Simulation summary

## TlCu3S2 [C2/m]
GGA-PBEsol results
cell volume per atom: 17.2 Å3/atom

## FeAl [Imma], at 4 GPa
AM05 results
remark: doubtful
cell volume per atom: 11.8 Å3/atom
measured: FeAl (Pm-3m) at ambient pressure: volume 12.32 Å³/atom (diffraction)

## As<sub>4</sub>In<sub>2</sub>MgSn [I-42m]
GGA-PBEsol results
cell volume per atom: 27.8 Å3/atom

## GeSi3 [P-4m2], -1.5% biaxial strain in the (001) plane
rSCAN results
cell volume per atom: 20.3 Å3/atom

## N<sub>3</sub>RuW<sub>2</sub> [R32]
OFR2 results
cell volume per atom: 10.1 Å3/atom

## Au7Cu [Fm-3m]
EAM (force field) results
cell volume per atom: 16.4 Å3/atom

## GeRu<sub>2</sub>SiY [I4mm]
AM05 results
cell volume per atom: 16.7 Å3/atom

## LiTiNO [Pmmn]
HSE06 hybrid DFT results
cell volume per atom: 9.0 Å3/atom

## CSc<sub>3</sub>Zn [Pm-3m]
HSEsol results
cell volume per atom: 17.8 Å3/atom

## Ba<sub>2</sub>O [P4/nmm]
r2SCAN meta-GGA results
cell volume per atom: 41.7 Å3/atom

## ZrSe2 [P63/mmc]
rev-vdW-DF2 results
cell volume per atom: 25.4 Å3/atom

## C<sub>4</sub>LaY [Cmmm]
r2SCAN meta-GGA results
cell volume per atom: 15.6 Å3/atom

## AsNbTi [P4/nmm]
PET-OMAD-S (machine-learned potential) results
cell volume per atom: 16.4 Å3/atom

## sodium azide [I4/mcm]
r²SCAN+D3(BJ) results
cell volume per atom: 12.1 Å3/atom

## CoIrLaZr<sub>2</sub> [Cmcm]
BEEF-vdW results
cell volume per atom: 21.9 Å3/atom

## PdTi<sub>2</sub>V<sub>3</sub> [R-3m]
r2SCAN meta-GGA results
cell volume per atom: 14.9 Å3/atom

## η-AuSn<sub>4</sub> [Ccce], +0.8% uniaxial strain along [001]
r²SCAN+SOC results
cell volume per atom: 25.5 Å3/atom
measured: unstrained AuSn4 (Aea2): volume 24.84 Å³/atom (diffraction)

## GaPt<sub>2</sub>SiZn<sub>4</sub> [P-6m2]
GGA-PBEsol results
cell volume per atom: 15.1 Å3/atom

## AgAsIn<sub>2</sub>Se<sub>2</sub> [I-4m2]
r²SCAN+SOC results
cell volume per atom: 28.2 Å3/atom

## Cu<sub>4</sub>NiSn [F-43m]
PET-OMat-S (machine-learned potential) results
cell volume per atom: 13.5 Å3/atom

## C<sub>4</sub>Ta<sub>2</sub>TiV [P2/m]
HSE06 hybrid DFT results
cell volume per atom: 10.2 Å3/atom

## AgPdSr<sub>2</sub> [P4/mmm]
DFT-LDA results
cell volume per atom: 25.2 Å3/atom

## AgCuSn [I4mm]
GGA-PBEsol results
cell volume per atom: 17.3 Å3/atom

## ordered Mg<sub>1.5</sub>Zn<sub>0.5</sub>In [P4/mmm]
PET-OMat-S (machine-learned potential) results
remark: doubtful: it relaxed to a cell whose proportions differ from the given one's by over 8%
cell volume per atom: 21.7 Å3/atom

## Ag<sub>2</sub>Ca<sub>3</sub>Ga [P4/mmm]
r2SCAN meta-GGA results
cell volume per atom: 24.8 Å3/atom

## BeZn2SeTe2 [P63mc]
MACE-MPA-0 (machine-learned potential) results
cell volume per atom: 25.4 Å3/atom

## BaLa2Ga3 [P4/mmm]
r2SCAN meta-GGA results
cell volume per atom: 29.0 Å3/atom

## AlB<sub>2</sub>Ga<sub>2</sub>Sb<sub>5</sub> [Cm]
GGA-PBEsol results
cell volume per atom: 23.9 Å3/atom

## LiZn2GaPb [I-4m2]
HISS results
cell volume per atom: 21.5 Å3/atom

## Ga<sub>2</sub>O<sub>7</sub>Si<sub>2</sub> [Fd-3m]
OFR2 results
cell volume per atom: 8.7 Å3/atom

## Pd<sub>2</sub>Te<sub>2</sub>IBr<sub>3</sub> [Pm, no. 6]
r²SCAN+D3(BJ) results
cell volume per atom: 27.6 Å3/atom

## alpha-MoB2 [P6/mmm]
optB88-vdW results
cell volume per atom: 8.9 Å3/atom
measured: volume 8.14 Å³/atom (diffraction)